Computed values

In₂PAs (space group P4̄m2, No. 115); PBE; volume per atom 28.0 Å³ per atom
Ga₂ZnSe₄ (space group Ama2, No. 40), +0.5% biaxial strain parallel to (001); AM05; computed bandgap energy 0.92 eV [experiment: unstrained Ga2ZnSe4 (phase not stated): band gap 2.2 eV (298 K, approximate)]
AlRu (space group P6̄m2, No. 187); LDA; heat of formation -0.46 eV per atom [experiment: AlRu (Pm-3m): formation enthalpy -124.1 kJ/mol (powder, direct synthesis calorimetry)]
VTa₂N₃ (space group P6̄, No. 174); vdW-DF-cx (remark: doubtful); density of electronic states g(E) within roughly 0.2 eV on either side of the Fermi level 0.187 states/eV per atom
TaNb₂ZrSi₈ (space group C222, No. 21), +3.6% biaxial strain parallel to (001); r2SCAN; distance from zirconium to the furthest atom in its first coordination sphere 3.337 angstrom; ε_zz (z normal to the (001) plane) -1.728 %
ringwoodite (Mg₂SiO₄); r2SCAN+D4; volume per atom 9.3 Å³ per atom [experiment: volume 9.36 Å³/atom (diffraction)]
TiNbSr₂O₆ (space group I4/m, No. 87); PBEsol; density of electronic states g(E) within roughly 0.2 eV on either side of the Fermi level 0.211 states/eV per atom
AlCuNi (space group Cm, No. 8), +2.4% [001] uniaxial strain, lateral dimensions fixed; PBEsol; density of electronic states g(E) within roughly 0.2 eV on either side of the Fermi level 0.515 states/eV per atom